First-principles data

Formula & Symmetry & System & Theory & Remark & Result & experiment \\
\hline
Ga$_5$P$_4$As(100) surface & Imm2 & 3.9 Å thick film & HSE06@PBE & - & conduction band minimum below the vacuum level 3.44 eV & - \\
WMo$_2$VS$_8$ & Cm & neutral Mo vacancy (site 1 of 2), 24-atom supercell, elemental reference states & optB88-vdW & doubtful: it includes the strain energy of another functional's geometry & E$_{form}$ 5.17 eV & - \\
GeSi$_3$C$_3$Sn & P3m1 & - & PET-OMat-S (machine-learned potential) & - & cell volume per atom 14.2 Å3/atom & - \\
SnPb3Se2Te2 & I4/mmm & - & LDA (VWN) & doubtful: it includes the strain energy of another functional's geometry & mixing energy relative to Pb$_2$SeTe and Sn$_2$SeTe in the P4/mmm structure -2.926 meV atom⁻¹ & - \\
AlB2-type HfB$_2$ & P6/mmm & Ga replacing B, 1 out of 16 & PBEsol & - & average DOS within approximately ±0.4 eV of the Fermi level 0.093 states/eV per atom & - \\
InGa$_3$Se$_4$ & P3m1 & neutral Se vacancy (site 2 of 4), 32-atom supercell, elemental reference states & LDA & - & E$_{form}$ 3.08 eV & - \\
MgIn$_6$HfO$_{12}$ & C2 & - & HSE06 & - & theoretical band gap 2.60 eV & - \\
antifluorite Li$_2$S & - & neutral interstitial H atom, 48-atom simulation cell & r²SCAN & - & largest displacement of a host atom 0.026 Å & - \\
AsP & R3m & - & LDA & - & theoretical band gap 0.00 eV & AsP (alloy, Cmce): band gap 0.23 eV (FTIR absorption) \\
Sr$_3$VMnO$_8$ & R3m & neutral O vacancy (site 3 of 4), 26-atom simulation cell & PBEsol & - & average outward displacement of the defect's nearest neighbors 0.853 Å; largest displacement of a host atom 0.892 Å & - \\
Mg4I5Br3 & Cm & - & PBE+D3(BJ) & - & relative permittivity ε$_r$ (electronic contribution, averaged over directions) 3.982; direction-averaged n(0) 1.996 & - \\
Al$_2$O$_3$ & - & film with its surfaces parallel to the (0001) planes, approximately 13 Å thick, with Sc on the outermost Al sites & LDA & - & theoretical band gap 1.97 eV & - \\
NbW3S5Te3 & Cm & - & PBE+D3(BJ) & - & mixing energy relative to W$_4$S$_5$Te$_3$ and Nb$_4$S$_5$Te$_3$ in the Cm structure 4.579 meV atom⁻¹ & - \\
MoSeTe & R3m & - & LDA & - & effective mass of electrons 0.52 m0 & - \\
La2YNbO7 & Ama2 & - & WC & - & orientationally averaged effective hole mass (harmonic average) 1.677 m0 & - \\
InAl$_2$PAs$_2$(100) surface & I$\bar{4}$m2 & 10.1 Å thick film & PBEsol & - & conduction band minimum below the vacuum level 4.55 eV & - \\